When HgZn2SeTe2 (space group P3m1, #156) is calculated with WC (remark: doubtful), the elastic stiffness coefficient c44 is 13.97 GPa, the VRH Poisson's ratio is 0.366, the polycrystalline longitudinal elastic wave velocity vl is 3.330 km/s, the vt (polycrystal) is 1.531 km/s and the θD from elastic constants is 167.3 K. We ran PET-OMat-S+D3(BJ) (machine-learned potential) on ordered In0.2Ga0.8As (space group I-4, #82) and found that its elastic stiffness coefficient c44 is 44.00 GPa, its VRH Poisson's ratio is 0.272, its HV (empirical estimate) is 5.076 GPa, its polycrystalline longitudinal elastic wave velocity vl is 4.489 km/s, its vt (polycrystal) is 2.514 km/s and its θD from elastic constants is 288.9 K. We ran MACE-MPA-0+D3(BJ) (machine-learned potential) on Al3ScO6 (space group R3, #146) and found that its elastic stiffness coefficient c44 is 112.4 GPa, its VRH Poisson's ratio is 0.268, its polycrystalline longitudinal elastic wave velocity vl is 9.612 km/s, its vt (polycrystal) is 5.415 km/s and its θD from elastic constants is 854.3 K. We ran MACE-MPA-0 (machine-learned potential) on SnMo2HfO8 (space group P-4m2, #115) and found that its elastic stiffness coefficient c44 is 33.53 GPa. We ran PBEsol on AlGa5P5Sb (space group P3m1, #156) and found that its elastic stiffness coefficient c44 is 35.18 GPa. When Mo2WNbS8 (space group P-6m2, #187) is calculated with rVV10, the elastic stiffness coefficient c44 is 11.45 GPa and the VRH Poisson's ratio is 0.261. We ran PET-OMAD-S (machine-learned potential) on Sn3Si7 (space group R3m) and found that its elastic stiffness coefficient c44 is 25.58 GPa. We ran SevenNet-0+D3(BJ) (machine-learned potential) on AgNa4KSb2 (space group R-3m, #166) and found that its elastic stiffness coefficient c44 is 2.72 GPa, its VRH Poisson's ratio is 0.391, its polycrystalline longitudinal elastic wave velocity vl is 2.837 km/s, its vt (polycrystal) is 1.200 km/s and its θD from elastic constants is 133.9 K. When CdAu (space group Pm-3m, #221) (at the lattice parameters of AuZn) is calculated with rVV10, the elastic stiffness coefficient c44 is 96.75 GPa and the VRH Poisson's ratio is 0.438. Measurements on unstrained CdAu (bcc, ordered, Pm-3m) find a C44 of 43.9 GPa (single crystal). We ran PBEsol on Rh (space group Fm-3m, #225) and found that its elastic stiffness coefficient c44 is 207.6 GPa, its VRH Poisson's ratio is 0.254, its polycrystalline longitudinal elastic wave velocity vl is 6.437 km/s, its vt (polycrystal) is 3.697 km/s and its θD from elastic constants is 511.7 K. In the lab, it shows a C44 of 184 GPa (fcc, 300 K), a Poisson's ratio of 0.26 (polycrystal, 295 K), a longitudinal speed of sound of 6190 m/s (fcc, 293 K), a transverse speed of sound of 3470 m/s and a Debye temperature of 500 K (fcc, calorimetric, low-temperature limit). When In3Zn2RhCe (space group P-4m2, #115) is calculated with MACE-MPA-0 (machine-learned potential), the elastic stiffness coefficient c44 is 47.03 GPa. When InYAg2Se4 (space group I-4, #82) is calculated with SevenNet-l3i5 (machine-learned potential), the elastic stiffness coefficient c44 is 12.90 GPa, the VRH Poisson's ratio is 0.401, the polycrystalline longitudinal elastic wave velocity vl is 3.324 km/s, the vt (polycrystal) is 1.352 km/s and the θD from elastic constants is 146.1 K. When TaN (space group P63mc) is calculated with PET-MAD-S 1.6 (machine-learned potential), the elastic stiffness coefficient c44 is 73.12 GPa, the VRH Poisson's ratio is 0.353, the polycrystalline longitudinal elastic wave velocity vl is 5.571 km/s, the vt (polycrystal) is 2.656 km/s and the θD from elastic constants is 379.7 K. When NaInS (space group P4/mmm, #123) is calculated with SevenNet-0 (machine-learned potential), the elastic stiffness coefficient c44 is 3.73 GPa, the VRH Poisson's ratio is 0.277, the polycrystalline longitudinal elastic wave velocity vl is 2.968 km/s, the vt (polycrystal) is 1.649 km/s and the θD from elastic constants is 179.5 K. We ran PET-OMat-S (machine-learned potential) on MoV5N6 (space group P-6m2, #187) and found that its elastic stiffness coefficient c44 is 205.4 GPa, its VRH Poisson's ratio is 0.225, its polycrystalline longitudinal elastic wave velocity vl is 9.921 km/s, its vt (polycrystal) is 5.911 km/s and its θD from elastic constants is 940.7 K. When Ni9PtFeMn (space group P4mm, #99) is calculated with SevenNet-0 (machine-learned potential), the elastic stiffness coefficient c44 is 88.19 GPa.